First-principles data

At the DFT (PBE) level, Hf1 N4 Ti1 Zr2 (C2, No. 5) shows a V/N of 11 A^3/atom.
At the PET-OMat-S (machine-learned potential) level, La1 Nb1 O6 Sr2 (Pmm2, No. 25) (under biaxial strain of +3% in the (001) plane) shows a V/N of 18 A^3/atom.
According to DFT (PBEsol), HfTi2TaSi4 (Pmmm) has a V/N of 15 A^3/atom.
At the DFT (PBE) level, titanium nitride (P6_3/mmc, No. 194) shows a V/N of 10 A^3/atom. In the lab, TiN (Fm-3m) shows a volume of 9.49 Å³/atom (diffraction).
At the DFT (PBE) level, Al2 Ca1 O6 Zr1 (R32, No. 155) shows a V/N of 10 A^3/atom.
At the GFN1-xTB (tight binding) level, omega-phase titanium (at 6 gigapascals) shows a V/N of 18 A^3/atom. Measurements on Ti (P63/mmc) at ambient pressure find a volume of 17.66 Å³/atom (diffraction).
At the PBE+D3(BJ) level, Hf1 S1 Se1 (P3m1, No. 156) (under biaxial strain of -2.4% in the (0001) plane) shows a V/N of 22 A^3/atom.
According to rigid-ion Morse (force field), Ge1 O8 Si1 Sn2 (Cmmm, No. 65) (under biaxial strain of -0.5% in the (010) plane) has a V/N of 10 A^3/atom.
According to DFT (PBEsol), Ge1 Pd6 Si2 (P-62m, No. 189) (under biaxial strain of +1% in the (0001) plane) has a V/N of 14 A^3/atom.
According to DFT (PBEsol), Ni1 Ru1 (P4/mmm, No. 123) (uniaxial [100] strain of -1.5%) has a V/N of 12 A^3/atom.
At the PBE+D3(BJ) level, Ga2SeS (P-6m2) shows a V/N of 23 A^3/atom.
At the PBE+U level, F6 Fe1 Rb2 Zn1 (R3m, No. 160) shows a V/N of 16 A^3/atom.
At the DFT (PBE) level, manganese (Fm-3m, No. 225) (initial structure: fcc) shows a V/N of 11 A^3/atom. When Mn (I-43m) is measured, the volume is 12.20 Å³/atom (diffraction).
At the PET-MAD-S 1.6 (machine-learned potential) level, As1 Nb2 P1 (Cm, No. 8) (uniaxial [100] strain of -4.5%) shows a V/N of 16 A^3/atom.
According to r²SCAN+D3(BJ), Mo3 Nb1 Se8 (Pmm2, No. 25) (under biaxial strain of -1.5% in the (001) plane) has a V/N of 20 A^3/atom.
At the MACE-MPA-0 (machine-learned potential) level, Mo1 O9 W2 (Cmmm, No. 65) (uniaxial [001] strain of +1.5%) shows a V/N of 16 A^3/atom.
According to DFT (PBE), half-Heusler TiPtSn (F-43m) has a V/N of 20 A^3/atom. When it is measured, the volume is 19.48 Å³/atom (diffraction).
According to DFT (r2SCAN), MgAl2 (P-3m1) has a V/N of 18 A^3/atom.
According to DFT (PBEsol), distorted inverse spinel lithium copper vanadate (under biaxial strain of -3% in the (010) plane) has a V/N of 10 A^3/atom. As measured, unstrained LiCuVO4 (Imma) has a volume of 10.29 Å³/atom (diffraction).
At the DFT (PBEsol) level, monoclinic gallium oxide (uniaxial [010] strain of +2%) shows a V/N of 11 A^3/atom. In experiments on unstrained Ga2O3 (C2/m), the volume is 10.44 Å³/atom (273 K, diffraction).
According to SevenNet-l3i5 (machine-learned potential), Ge1 Hf1 O4 (F-43m, No. 216) has a V/N of 26 A^3/atom. Measurements on Ge1 Hf1 O4 (I41/a) find a volume of 10.34 Å³/atom (diffraction).
According to DFT (PBEsol), Hf1 O8 Ti3 (C2/m, No. 12) (uniaxial [010] strain of -1.5%) has a V/N of 11 A^3/atom.
At the DFT (PBE) level, Ta3CrFe3Ni9 (P-6m2) shows a V/N of 12 A^3/atom.
According to revPBE+D3(BJ), C2 Ge1 Si1 (P-6m2, No. 187) has a V/N of 14 A^3/atom.